At the PW91 level, a (100)-oriented AlN3Sc2 surface (No. 36) (5.3 Å thin film) shows an ionization energy of 2.89 eV.
At the DFT (PBE) level, AlCdInO4 (No. 160) shows a lattice constant a of 3.357 Å and a lattice constant c of 27.22 Å.
At the HSE06@PBE level, a (110) film of NaLaO2 (about 8 Å thick, with Lu for the outermost La) shows an electron affinity of 2.09 eV.
According to PET-OMAD-S (machine-learned potential), Bi3S2SbSe2Te2 (No. 8) (remark: doubtful: it includes the strain energy of another functional's geometry) has an energy of formation of -0.31 eV/atom.
At the DFT (PBE) level, a (11-20)-oriented AuInNiSn surface (No. 156) (4.2 Å thin film) (remark: doubtful) shows a density of states within about 0.2 eV of the Fermi level of 0.558 states/eV per atom.
According to HSE06@PBE, a (10-10)-oriented h-MgO surface (No. 194) (18.1 Å thin film) has a computed smallest direct gap of 4.696 eV. Measurements on bulk MgO (Fm-3m) find a band gap of 7.83 eV.
At the DFT (PBEsol) level, a (10-10)-oriented stage-1 C6Li surface (14.9 Å thin film) shows a mean distance to the nearest neighbour of 1.521 Å, a distance between the film's outermost nuclei of 13.56 Å and a shortest distance between two atoms of 1.291 Å.
According to r2SCAN meta-GGA, a neutral As-on-P antisite defect (AsP) (site 2 of 5) in AsNb4P5Ta2 (No. 8) (36 atoms per supercell, pure elements as reference) has a defect formation energy of 0.74 eV.
According to DFT (PBE), P on the O site (PO) (next to 2 Zr) in ordered Zr0.5Ti0.5O2 (No. 26) (P doping level: 6.25%) has a net spin moment of the cell of 1.001 μB and a largest spin moment on one atom of 0.339 μB.
At the HSE06@PBE level, a (001)-oriented B1 OZn surface (17.1 Å thin film) shows a computed band gap of 2.58 eV. As measured, bulk OZn (wurtzite, P63mc) has a band gap of 3.2 eV.
According to PBE0+D3(BJ)-ATM, a 2D form of GaS (No. 166) (3L) has a computed band gap of 3.38 eV. In experiments on GaS (3-layer polytype, R-3m), the band gap is 2.55 eV (film, room-temperature photoluminescence).
According to DFT-LDA, the neutral Ta vacancy (VTa) in MoS2Se2Ta (No. 187) (-3% biaxial strain in the (0001) plane of the ordered structure, 24-atom supercell) has a density of states within about 0.4 eV of the Fermi level of 0.223 states/eV per atom.
According to DFT-LDA, GeSi2 (No. 156) has a volume of 20.2 Å³/atom.
According to DFT (PBE), ordered Zr0.5Ti0.5 (No. 164) has a density of states within about 0.2 eV of the Fermi level of 1.029 states/eV per atom and a mean Fermi velocity of 2.522 10⁵ m/s.
According to DFT-LDA, B2CTe (No. 156) has an energy of formation of 0.83 eV/atom.
According to PBE0@PBE, a neutral Zr-on-Hf antisite in Hf2ZrSnO8 (Fmm2) (24-atom cell) has a computed widest gap near the Fermi level of 6.266 eV and a computed gap between filled and empty levels of 6.266 eV.